H8PbSr2 (C2/m), on the lattice of Sr2SnH8 by PBEsol => computed smallest valence-to-conduction band gap at the same k-point 1.448 eV
orthorhombic O3PbZr, +3% biaxial strain in the (001) plane by DD-PBE0 => computed smallest valence-to-conduction band gap at the same k-point 4.068 eV
Ag2NaS3SeV (Cm) by HSE06 => computed smallest valence-to-conduction band gap at the same k-point 1.765 eV, hole effective mass (harmonic mean over directions) 0.726 m_e
C8H18N4O6 (P2_1/c) by LDA => computed smallest valence-to-conduction band gap at the same k-point 3.525 eV
AlInSe3 (Cmc2_1), +3% biaxial strain in the (010) plane by rev-vdW-DF2 => computed smallest valence-to-conduction band gap at the same k-point 0.605 eV
C16H14IN3S2 (P1), at 3 GPa by HSE06+D3(BJ) => computed smallest valence-to-conduction band gap at the same k-point 3.516 eV
C10H5FN2 (P-1), at 1.5 GPa by mBJ => computed smallest valence-to-conduction band gap at the same k-point 2.626 eV
C8H14O6Se2 (P-1), on the lattice of C8H14O6S2 by HSE06+D3 => computed smallest valence-to-conduction band gap at the same k-point 5.922 eV
As2CuNa5 (R-3m) by HSE12s => computed smallest valence-to-conduction band gap at the same k-point 1.198 eV
C8H22N2O20 (P-1) by rVV10 => computed smallest valence-to-conduction band gap at the same k-point 3.138 eV [observed: optical gap 4.01 eV]
GeSi5 (C222), +3% biaxial strain in the (001) plane by GW (G0W0@HSE06) => computed smallest valence-to-conduction band gap at the same k-point 0.865 eV
BrFeN3O3 (P6_3mc), at 1 GPa by r2SCAN+D3(BJ) => computed smallest valence-to-conduction band gap at the same k-point 1.516 eV